magnesium tantalate(0 0 1) slab (space group P4<sub>2</sub>/mnm, No. 136), slab thickness = 18.4 Å | HSE06@PBE | IP 8.74 eV
ordered In<sub>0.75</sub>Ga<sub>0.25</sub>Se<sub>0.75</sub>S<sub>0.25</sub> (space group Pm, No. 6), two-dimensional crystal, thickness of 2 layers | HSE06@PBE | IP 6.08 eV
cadmium telluride, (10-10) slab, ~12 Å thick | SCAN | IP 5.53 eV
quartz (silicon dioxide) (space group P3<sub>2</sub>21, No. 154), (0001) slab, slab thickness = 7.3 Å | HSE06@PBE | IP 9.88 eV; vs experiment: SiO2 (amorphous): ionisation energy = 9.4 eV
(11-20) rhombohedral K4 P2 Zn1 surface (space group R-3m), slab thickness = 11.3 Å | LAK | IP 2.82 eV
lead monoxide (space group P4/nmm, No. 129), two-dimensional crystal, thickness of 2 layers | DFT (LDA) | IP 4.66 eV
In2GaSb3 (space group Imm2), (010) surface, 13.5 Å film | DFT (LDA) | IP 4.63 eV
alpha-quartz germania(0001) slab (space group P3<sub>2</sub>21, No. 154), slab thickness = 7.6 Å | RPBE | IP 8.03 eV
CsBiF6 (space group R-3), (11-20) surface, 12.0 Å film | DFT-PBE | IP 9.60 eV
ordered Cd<sub>0.4</sub>Zn<sub>0.6</sub>S<sub>0.8</sub>Se<sub>0.2</sub>(11-20) slab (space group R3m, No. 160), slab thickness = 4.0 Å | DFT (LDA) | IP 6.09 eV
YCuOTe (space group P3m1), (11-20) surface, 6.0 Å film | DFT-PBE | IP 4.18 eV
titania-II(1 0 0) slab, slab thickness = 9.1 Å | DFT (LDA) | IP 8.05 eV; vs experiment: TiO2 (anatase, I41/amd): ionisation energy = 7.3 eV (valence band maximum relative to vacuum)
SnSi<sub>5</sub>C<sub>6</sub>(10-10) slab (space group P31m, No. 157), slab thickness = 14.3 Å | PBE+D3(BJ) | IP 5.86 eV
SnZrS<sub>4</sub> (space group P2/m, No. 10), two-dimensional crystal, thickness of 2 layers | revTPSS | IP 6.62 eV
Sb4Se3Te3 (space group Pm), sheet, 1 layer | r2SCAN+D4 (remark: doubtful) | IP 4.98 eV
aluminium tantalate(1 1 0) slab (space group I4<sub>1</sub>md, No. 109), slab thickness = 4.6 Å | DFT (LDA) | IP 8.27 eV
cotunnite-type lead(II) fluoride(0 1 0) slab, slab thickness = 7.7 Å | PBE0@PBE | IP 8.05 eV
diamond cubic Si (space group Fd-3m), (111) surface, 9.4 Å film, hydrogen-capped | DFT-PBE | IP 4.84 eV
Si<sub>2</sub>Ge<sub>2</sub>H, two-dimensional crystal, F substitution at the outermost H sites | HSE06@PBE | IP 7.49 eV
AlScY<sub>2</sub>O<sub>6</sub>, (11-20) slab, thickness of about 8 Å, with substitution of the outermost O by Se | DFT-PBEsol | IP 6.74 eV
ordered Si<sub>0.5</sub>Ge<sub>0.5</sub>(1 0 0) slab (space group I-4m2, No. 119), 7.8 Å thick hydrogen-passivated film | DFT-PBEsol | IP 4.54 eV
MgPbSe<sub>2</sub>(11-20) slab (space group R-3m, No. 166), slab thickness = 8.1 Å | WC | IP 5.17 eV
ordered HgS<sub>0.5</sub>Se<sub>0.5</sub>(11-20) slab (space group P3m1, No. 156), slab thickness = 8.5 Å | PBE+D3(BJ) | IP 5.49 eV
α-germanium monoselenide (space group Pnma, No. 62), two-dimensional crystal, thickness of 3 layers | HSE06@PBE | IP 4.82 eV; vs experiment: GeSe (orthorhombic layered, Pnma): ionisation energy = 5.48 eV (XPS)
As2Se3 (space group C2/m), sheet, 1 layer | DFT-PBE | IP 5.11 eV
ordered Mg<sub>0.5</sub>Cd<sub>0.5</sub>Se(10-10) slab (space group P6<sub>3</sub>mc, No. 186), slab thickness = 3.7 Å | DFT-PBE | IP 5.85 eV
ZnMg<sub>2</sub>O<sub>3</sub>(0 0 1) slab (space group Immm, No. 71), slab thickness = 13.6 Å | DFT-PBE | IP 4.39 eV
ordered In<sub>0.2</sub>Ga<sub>0.8</sub>As<sub>0.8</sub>Sb<sub>0.2</sub>(11-20) slab (space group R3m, No. 160), slab thickness = 4.1 Å | DFT-PBEsol | IP 5.12 eV
Al<sub>3</sub>PAsSb(0 1 0) slab (space group Cm, No. 8), slab thickness = 6.1 Å | DFT (LDA) | IP 5.47 eV
ordered In<sub>0.5</sub>Ga<sub>0.5</sub>S (space group R3m, No. 160), two-dimensional crystal, 1 monolayer | PBEsol+D3 (remark: doubtful) | IP 6.57 eV
wurtzite zinc(II) oxide(10-10) slab (space group P6<sub>3</sub>mc, No. 186), slab thickness = 14.2 Å | DFT-r2SCAN | IP 5.87 eV; vs experiment: ionisation energy = 7.82 eV ((10-10) face)
3C-silicon carbide(1 1 0) slab, 7.7 Å thick hydrogen-passivated film | HSE06@PBE | IP 5.74 eV